Within DFT (PBEsol), EuPdGe₃ [I4mm, no. 107] (lattice parameters set to EuNiGe₃ values) is found to have a lowest Γ-point phonon frequency excluding acoustic modes (imaginary reported as negative) of 91.54 cm-1.
Within PET-OMAD-S (machine-learned potential), VGeSi [I4mm, no. 107] is found to have a ΔH_f of -0.35 eV atom⁻¹.
Within hybrid DFT (HSE06), Zr₂TaNbGe₂ [Immm, no. 71] (+3% equibiaxial strain in (001), other strain components zero) is found to have a computed band gap of 0.00 eV.
Within DFT (PBEsol), TiAgGa2 [P4/mmm] is found to have a near-Fermi-level density of states (DOS, window half-width ≈ 0.2 eV) of 0.437 states/eV per atom, an average v_F of 4.880 10⁵ m/s, a Voigt–Reuss–Hill shear modulus of 56.21 GPa, an E_Hill of 146.0 GPa, an elastic constant C11 of 179.7 GPa and an elastic constant C12 of 87.84 GPa.
CoAl₃ [P6₃/mmc, no. 194] was studied in hybrid DFT (HSE06), where its near-Fermi-level density of states (DOS, window half-width ≈ 0.2 eV) equals 0.139 states/eV per atom, its Voigt–Reuss–Hill shear modulus equals 76.14 GPa, its E_Hill equals 193.9 GPa, its elastic constant C11 equals 257.4 GPa, its elastic constant C12 equals 141.4 GPa and its elastic constant C13 equals 43.53 GPa.
Within SCAN, Ti₃Ru [Immm, no. 71] is found to have a ΔH_f of -0.48 eV atom⁻¹.
Within DFT (r2SCAN), TiNiSi [P4/nmm, no. 129] is found to have a near-Fermi-level density of states (DOS, window half-width ≈ 0.2 eV) of 0.512 states/eV per atom, a free-carrier plasma energy averaged over all directions of 2.367 eV, a Drude ħω_p (ab-plane component) of 2.360 eV, an ω_p ∥ c of 2.383 eV, a ⟨ρλ⟩ (orientational average) of 23.73 10⁻¹⁶ Ω m² and a ρλ perpendicular to the c-axis of 25.45 10⁻¹⁶ Ω m².
AuSn [I4/mmm, no. 139] was studied in optB88-vdW, where its ΔH_f equals -0.16 eV atom⁻¹. In the lab, AuSn (hexagonal, P63/mmc) shows a formation enthalpy of -30.5 kJ/mol (298 K).
Within DFT (PBEsol), TiZrO₄ [Pmc2₁, no. 26] is found to have a lowest Γ-point phonon frequency excluding acoustic modes (imaginary reported as negative) of 29.99 cm-1.
Within MS2, CrB-type yttrium monosilicide is found to have a near-Fermi-level density of states (DOS, window half-width ≈ 0.2 eV) of 0.503 states/eV per atom and an average v_F of 4.570 10⁵ m/s.
Within hybrid DFT (HSE06), HfCoP [P6̄2m, no. 189] (lattice parameters set to NbCoP values) is found to have a near-Fermi-level density of states (DOS, window half-width ≈ 0.2 eV) of 0.357 states/eV per atom.
Within DFT (PBEsol), Mg₂ZrO₄ [Imma, no. 74] is found to have a volume per atom of 11.8 Å³/atom.
hexagonal zinc telluride [P6₃mc, no. 186] (sheared by +2.25% between the [0001] and [11̄00] axes) was studied in DFT (r2SCAN), where its mean nearest-neighbor separation equals 2.642 Å, its d_min(Zn–first shell) equals 2.640 Å and its maximum first-shell bond length around zinc equals 2.654 Å.
VCdI4 [C2/m] was studied in DFT (r2SCAN), where its directional harmonic mean hole mass ⟨1/m_h*⟩⁻¹ equals 2.316 mₑ and its largest local spin magnetic moment μ_spin equals 2.786 Bohr magnetons.
Within DFT (r2SCAN), BaAuInGa2 [Imm2] is found to have a λ_e-ph of 0.525 and an electron MFP at 300 K of 7.348 nm.
magnesium germanium nitride [R3m, no. 160] (biaxial ε_∥ = +3%, (101̄0) plane) was studied in optB88-vdW (remark: doubtful: the gap is so narrow that the bands may be crossed or inverted), where its computed lowest direct bandgap equals 0.130 eV. Experiment gives MgGeN2 (Pna21) a band gap of 4.28 eV (film, optical transmittance).
Within PET-MAD-S 1.6 (machine-learned potential), CaAu5 [F-43m] is found to have a volume per atom of 19.9 Å³/atom.
Ga₅PAs₄ [R3m, no. 160] was studied in DFT (PBEsol), where its volume per atom equals 22.1 Å³/atom.
Within DFT (r2SCAN), MgCd₃S₂Se₂ [R3m, no. 160] (pressurized to 4.5 GPa) is found to have an a-axis lattice constant of 4.105 Å, a lattice parameter c of 40.47 Å, a mass per unit volume of 4.922 g/cc, a mean nearest-neighbor separation of 2.503 Å, a d_min(S–first shell) of 2.452 Å and a maximum first-shell bond length around sulfur of 2.503 Å.
NaCaSb [F4̄3m, no. 216] was studied in hybrid DFT (HSE06) (remark: doubtful: it includes the strain energy of another functional's geometry), where its ΔH_f equals -0.87 eV atom⁻¹.
Within MACE-MPA-0 (machine-learned potential), TiPd [P4/mmm] is found to have a highest phonon frequency at q = 0 for the cell used in the calculation of 231.8 cm-1.
gallium nitride (sheared by +6.75% between the [112̄0] and [11̄00] axes) was studied in Tersoff (force field), where its E_strained − E_unstrained equals 15.05 meV atom⁻¹ and its τ_shear equals 6.231 GPa.
PbSnSeS [Pmm2, no. 25] (biaxial ε_∥ = +3%, (100) plane) was studied in SevenNet-l3i5 (machine-learned potential), where its volume per atom equals 28.9 Å³/atom.
Within DFT (PBEsol), Ba₃Li₂Zn [P4/mmm, no. 123] is found to have a bulk modulus of 14 GPa.